{"formula": "β-LiAl", "sg": "Fd-3m", "case": "+1% biaxial strain in the (111) plane", "xc": "MACE-MPA-0 (machine-learned potential)", "remark": "without LO-TO splitting", "highest Γ-point phonon frequency [cm^-1]": 356}
{"formula": "Ga2AlP2As", "sg": "P3m1", "xc": "MACE-MPA-0 (machine-learned potential)", "remark": "without LO-TO splitting", "highest Γ-point phonon frequency [cm^-1]": 418}
{"formula": "manganese(II) selenide", "sg": "P6₃/mmc", "case": "at 8 GPa", "xc": "PET-OMat-S (machine-learned potential)", "remark": "not the ground state; without LO-TO splitting", "highest Γ-point phonon frequency [cm^-1]": 221}
{"formula": "hexagonal molybdenum(IV) telluride", "case": "+3% biaxial strain in the (0001) plane", "measured": "unstrained MoTe2 (P63/mmc): highest zone-centre phonon = 290 cm⁻¹ (micro-Raman)", "xc": "rev-vdW-DF2", "remark": "without LO-TO splitting", "highest Γ-point phonon frequency [cm^-1]": 279}
{"formula": "B2 TiRu", "sg": "Pm-3m", "xc": "PBE", "remark": "without LO-TO splitting", "highest Γ-point phonon frequency [cm^-1]": 217}
{"formula": "bismuth trioxide", "sg": "R3̄c", "case": "on the lattice of Tl2O3", "xc": "PBE", "remark": "without LO-TO splitting", "highest Γ-point phonon frequency [cm^-1]": 541}
{"formula": "Cu₂InO₄Sc", "sg": "P3̄m1", "xc": "MACE-MPA-0 (machine-learned potential)", "remark": "without LO-TO splitting", "highest Γ-point phonon frequency [cm^-1]": 679}
{"formula": "γ′-Fe₂NNi₂", "xc": "MACE-MPA-0 (machine-learned potential)", "remark": "without LO-TO splitting", "highest Γ-point phonon frequency [cm^-1]": 571}
{"formula": "MnP₂Ti", "sg": "P3̄m1", "xc": "PET-OMat-S (machine-learned potential)", "remark": "without LO-TO splitting", "highest Γ-point phonon frequency [cm^-1]": 361}
{"formula": "zirconium mononitride", "sg": "Fm3̄m", "case": "on the lattice of TiN", "xc": "PET-OMAD-S (machine-learned potential)", "remark": "without LO-TO splitting", "highest Γ-point phonon frequency [cm^-1]": 752}
{"formula": "BrI₂Na₃", "sg": "P4/mmm", "xc": "PBEsol", "remark": "without LO-TO splitting", "highest Γ-point phonon frequency [cm^-1]": 174}
{"formula": "AgCl₂Li", "sg": "R3̄m", "case": "+1.6% uniaxial strain along [1-100], other dimensions held", "xc": "optB88-vdW", "remark": "without LO-TO splitting", "highest Γ-point phonon frequency [cm^-1]": 279}
{"formula": "O₅SnW", "sg": "Pmc2₁", "xc": "r2SCAN", "remark": "without LO-TO splitting", "highest Γ-point phonon frequency [cm^-1]": 1036}
{"formula": "ZrGe2N4", "sg": "R3m", "xc": "PET-MAD-S 1.6 (machine-learned potential)", "remark": "without LO-TO splitting", "highest Γ-point phonon frequency [cm^-1]": 896}
{"formula": "zinc-blende GaSb", "sg": "F-43m", "case": "+4.5% biaxial strain in the (001) plane, other dimensions held", "measured": "GaSb (F-43m): highest zone-centre phonon = 226 cm⁻¹ (by Raman scattering, on a bulk sample)", "xc": "PBEsol", "remark": "without LO-TO splitting", "highest Γ-point phonon frequency [cm^-1]": 197}
{"formula": "ordered PdGe₀.₅Si₀.₅", "sg": "P2₁", "xc": "SevenNet-l3i5 (machine-learned potential)", "remark": "doubtful: it relaxed to a cell whose proportions differ from the given one's by over 8%; without LO-TO splitting", "highest Γ-point phonon frequency [cm^-1]": 310}